We ran PBEsol on Cs2Sn4Cl5Br5 [Cm] (+1.2% uniaxial strain along [100]) and found that its calculated bandgap is 2.9 eV.

In experiments on unstrained SnS2 (4-layer polytype, P63mc), the band gap is 2.22 eV (optical absorption). We ran LDA (VWN) on 4H-SnS<sub>2</sub> (+1.6% (0001) biaxial strain, out-of-plane dimension fixed) and found that its calculated bandgap is 0.8 eV.

When GeBi<sub>3</sub>SbTe<sub>7</sub> [No. 156] (-1.5% (0001) biaxial strain) is calculated with HSE06@PBE, the calculated bandgap is 0.7 eV.

As measured, Al0.2Ga0.8As (alloy, F-43m) has a band gap of 1.76 eV (film, low temperature, -400 mV bias, photocurrent onset). We ran HSE06@PBE on Ga4AlAs5 [Imm2] (-2.25% uniaxial strain along [100], other dimensions held) and found that its calculated bandgap is 1.5 eV.

We ran PBE on NbAg [No. 65] (with the lattice vectors of MoAg) and found that its calculated bandgap is 0.0 eV.

Experiment gives H2CdO2 (P-3m1) a band gap of 4.45 eV (nanostructure, 40 nm, optical absorption). We ran r²SCAN+D3(BJ) on H2CdO2 [P-3m1] (-1% biaxial strain in the (0001) plane) and found that its calculated bandgap is 2.3 eV.

When unstrained SrTiO3 (perovskite, Pm-3m) is measured, the band gap is 3.25 eV (ellipsometry). When cubic SrTiO<sub>3</sub> (ε_[111] = +2.4%, uniaxial) is calculated with revPBE, the calculated bandgap is 1.9 eV.

Measurements on Ba0.5Sr0.5TiO3 (alloy, Pm-3m) find an optical gap of 3.05 eV (film, spin-coated at 5500 rpm on Si(100), annealed 850 C, reflectance Tauc plot). We ran r2SCAN on BaSrTi<sub>2</sub>O<sub>6</sub> [No. 8] and found that its calculated bandgap is 2.7 eV.

When CdZn<sub>2</sub>S<sub>3</sub> [No. 156] (-1.6% (0001) biaxial strain) is calculated with HSE06@PBE, the calculated bandgap is 2.5 eV.

In the lab, WS2 (layered van der Waals crystal, P63/mmc) shows a band gap of 1.4 eV (300 K, ionic liquid-gated ambipolar transistor transfer curves). When WS<sub>2</sub> [No. 194] (ε_[1-100] = -0.75%, uniaxial) is calculated with HSE06@PBE, the calculated bandgap is 1.3 eV.

In experiments on InGaP2 (phase not stated), the band gap is 1.83 eV (p-type layer in tandem cell). We ran HSE06@PBE on chalcopyrite InGaP<sub>2</sub> (-1.5% (001) biaxial strain) and found that its calculated bandgap is 2.0 eV.

We ran PBE0@PBE on a two-dimensional crystal of ZrSn<sub>3</sub>S<sub>8</sub> (uniaxial strain of +1.5% in the sheet plane, transverse to the shortest primitive vector, no Poisson relaxation) and found that its calculated bandgap is 2.3 eV.

When In<sub>2</sub>AlAs<sub>2</sub>P [No. 156] (pressurized to 3 GPa) is calculated with LDA, the calculated bandgap is 0.5 eV.

When LiAsF<sub>6</sub> [No. 148] is calculated with vdW-DF-cx, the calculated bandgap is 4.5 eV.

When YSi<sub>2</sub>NbO<sub>8</sub> [No. 82] (+1.5% (100) biaxial strain) is calculated with mBJ, the calculated bandgap is 3.4 eV.

We ran TASK on Cd<sub>2</sub>TeS [No. 115] and found that its calculated bandgap is 1.7 eV.